Computed values

DFT-HSE06 run on SrNb2O4 [Pbcm] finished: calculated E_g = 1.89 eV
DFT-r2SCAN run on MgZnGa2 [Pnma, no. 62] finished: volumetric mass density = 5.51 g cm⁻³, ΔE vs. competing phases = 35 meV/atom, cohesive energy of the solid = 2.30 eV/atom, electronic DOS g(E_F) = 0.26 per eV per atom
HSE06, of the electrons alone, at long wavelengths run on scheelite-type BaWO4 [I41/a] finished: optical birefringence = 0.002, refractive index n = 1.769; vs experiment: refractive index = 1.84
DFT-HSE06 run on Ca2SnGeN4 [Pmn21, no. 31] finished: calculated direct band gap = 2.15 eV
r2SCAN with spin-orbit coupling, by independent particles and with the shift to HSE06's gap, where absorption reaches 1 per μm run on 2H-molybdenum(IV) telluride [P63/mmc, no. 194], gap: HSE06, wavelength: 589, thickness: 500 (remark: by direct transitions alone, 0.26 eV above the indirect gap) finished: photon energy at which the absorption coefficient reaches 1 μm⁻¹ with spin-orbit coupling = 1.37 eV
DFT-r2SCAN run on Nb4O5 [P42/nmc] finished: compression modulus = 247 GPa
rev-vdW-DF2 run on dibarium nitride [R-3m, no. 166] finished: V/N = 34.0 Å^3/atom; vs experiment: volume = 35.03 Å³/atom (293 K, diffraction)
Boltzmann equation in the hybrid HSE06 run on strontium tin oxide [R-3, no. 148] finished: relative coherence contribution to the lattice thermal conductivity at 300 K (HSE06) = 3.43 %, κ_L,max/κ_L,min at 300 K (HSE06, BTE) = 1.35, lattice contribution to the thermal conductivity at 300 K, minimized over direction (Boltzmann equation, HSE06 hybrid functional) = 6.08 W/(m K), mean phonon Γ/ω (HSE06, 300 K) = 1.8 %, average κ_L at 300 K (HSE06, BTE) = 7.52 W/(m K); vs experiment: SrSnO3 (Pnma): thermal conductivity = 4.5 W/(m K) (polycrystal, 295 K)
r2SCAN+U run on MgFeCrO4 [P4122, no. 91] finished: net magnetic moment μ = 0.29 μB per atom
anisotropic Eliashberg theory in PBEsol, with spin-orbit coupling run on Sc6OsBi2 [P-62m, no. 189] finished: anisotropic Eliashberg T_c with SOC = 2.3 K
DFT-r2SCAN run on AcAl3 [P63/mmc, no. 194] finished: net magnetic moment μ = 0.00 μB per atom
r2SCAN+rVV10 run on HgAl2Te4(102) surface [I-4, no. 82] finished: surface energy = 0.51 J/m²
Boltzmann equation in r2SCAN, with Ag's mass set to 27 run on AgPtO2 [P2/m, no. 10], temperature: 300, mass of: Ag, mass: 27.0 finished: relative coherence contribution to the lattice thermal conductivity at 300 K (BTE, r2SCAN, one element's mass changed) = 2.14 %, r2SCAN BTE 4ph share of heat-carrying phonon scattering at T = 300 K with mass substitution on one element = 25.5 %, mean free path above which phonons carry half of the heat at 300 K (Boltzmann transport equation, r²SCAN, altered mass for one element) = 19.7 nm, r2SCAN phonon thermal conductivity in the a direction at 300 K from Boltzmann transport theory with one element's mass artificially altered = 4.70 W/(m K), phonon thermal conductivity along the b axis at T = 300 K from r²SCAN Boltzmann transport calculations with the mass of one atomic species modified = 14.42 W/(m K), c-axis lattice thermal conductivity at 300 K from the Boltzmann transport equation in r2SCAN with the atomic mass of one element altered = 10.14 W/(m K)
DFT-r2SCAN run on K3Pt4Cd4 [I-43m] finished: net magnetic moment μ = 0.00 μB per atom
DFT-r2SCAN run on β-lutetium disilicate, temperature: 300 finished: r2SCAN BTE lattice thermal conductivity along c at 300 K = 9.26 W/(m K); vs experiment: thermal conductivity = 4.4 W/(m K) (295 K)
r2SCAN+rVV10 run on KNd(SO4)2 [P-1] (remark: 4f moments left out) finished: net magnetic moment μ = 0.00 μB per atom
DFT-r2SCAN run on VWNi6(001) surface [Pmm2, no. 25] finished: surface energy = 2.52 J/m²
r2SCANh run on AgGaGeSe4 [I-4, no. 82] finished: optical permittivity ε_opt = 6.93, minimum optical phonon frequency at q = 0 = 49 cm-1, highest phonon frequency at Γ with the non-analytical term correction = 294 cm-1
DFT-r2SCAN run on Mg7Pt2Au2 [I4/mmm, no. 139] finished: net magnetic moment μ = 0.00 μB per atom
DFT-r2SCAN run on SrGaP(001) surface [Pnma, no. 62] finished: surface energy = 0.70 J/m²
DFT-r2SCAN run on gallium(III) iodate [P63, no. 173] (remark: without LO-TO splitting) finished: top zone-centre optical mode = 833 cm-1
r2SCAN, intrinsic part, bands filled at 300 K run on V2GaC [P63/mmc, no. 194] finished: collinear spin Hall conductivity from r2SCAN with spins parallel to the spin current = 27 ħ/e S/cm, σ_SH (r2SCAN) = -115 ħ/e S/cm
ensemble Monte Carlo (on r2SCAN's valleys corrected by HSE06) run on chalcopyrite zinc silicon diarsenide finished: drop in electron drift velocity from its peak to its value at twice the peak field = 9 %, maximum electron drift velocity = 0.77 10⁷ cm/s, electric field to reach 90% of the maximum electron drift velocity = 59 kV/cm, longitudinal electron mobility (∥ E, Monte Carlo) = 250 cm²/(V s), average electron energy at 100 kV/cm = 0.241 eV, electron v_avg from x = 0 to 50 nm under an applied field of 100 kV/cm = 0.90 10⁷ cm/s
r2SCAN+rVV10 run on TiW7(0001) surface [R-3m, no. 166] finished: workfunction = 3.75 eV
DFT-r2SCAN run on V3GaC [Cmcm, no. 63] finished: heat of formation = -0.49 eV/atom
Meep, on r2SCAN run on Tc2Co [Cmcm, no. 63] finished: photomask dense-line image contrast = 91.2 %, two-pitch best-focus delta of the mask = 14.8 nm
r2SCAN+rVV10 run on NaAgPdSe2 [C2/m] finished: compression modulus = 35 GPa
Meep, on r2SCAN run on MnFeCo2 [Fm-3m, no. 225] finished: WGP extinction ratio at 193 nm = 9.6 dB, wire-grid polarizer transmittance at 193 nm = 25 %
r2SCAN+U run on kagome-staircase nickel orthovanadate finished: compression modulus = 142 GPa; vs experiment: bulk modulus = 139 GPa (orthorhombic, kagome staircase, 298 K, third-order Birch-Murnaghan fit, hydrostatic data to 7.6 GPa, high-pressure powder XRD)
r2SCAN+rVV10 run on otavite (cadmium(II) carbonate), (10-14) facet finished: ionisation energy = 6.54 eV
DFT-r2SCAN run on Li5Sn [P6/mmm, no. 191] finished: spread of SC gap Δ(k) over the FS, r2SCAN = 54 %, clean-limit coherence length (r2SCAN) = 340 nm, λ_L (clean limit, r2SCAN) = 54 nm, r2SCAN-calculated λ × mean-squared phonon energy = 343 meV², logarithmic average phonon frequency ω_log in r2SCAN = 17.8 meV
DFT-r2SCAN run on Li3ZnNb4O12 [P1, no. 1] finished: compression modulus = 150 GPa